Compound; Space group; experiment; Functional; Volume [Å³/atom]
TmPm2K3Te6; C2/m, monoclinic; -; r2SCAN+rVV10; 35.6
LaAgGaAl2; Imm2; -; r2SCAN; 20.8
NH4ScF4; Pnma, orthorhombic; volume 10.73 Å³/atom (93 K, diffraction); r2SCAN+rVV10; 10.4
PbZn2F6; P-31m; -; r2SCAN; 14.4
Ni4Sc3Si4; Immm, orthorhombic; -; r2SCAN; 14.5
BiCa2KCl8; P2/m, monoclinic; -; r2SCAN+rVV10; 29.2
CrRb2I2Cl2; Cmce, orthorhombic; -; r2SCAN+U+rVV10; 33.4
VHg3Se2F6; C2/m, monoclinic; -; r2SCAN+U+rVV10; 17.2
VCs6F12; R-3, rhombohedral; -; r2SCAN; 28.3
ZnMg30CaO32; P4/mmm, tetragonal; -; r2SCAN; 9.5
VZnTeO6; C2/c, monoclinic; -; r2SCAN; 11.0
Sc5CS4; I4/m, tetragonal; -; r2SCAN; 16.8
Fe2Mn; Cmcm, orthorhombic; -; r2SCAN; 13.1
Cu2Rh2Fe; R-3m, rhombohedral; -; r2SCAN; 12.8
Ga4IrNi2Sr; R-3m, rhombohedral; -; r2SCAN; 17.2
BiSr3KO6; R-3c, rhombohedral; -; r2SCAN; 16.0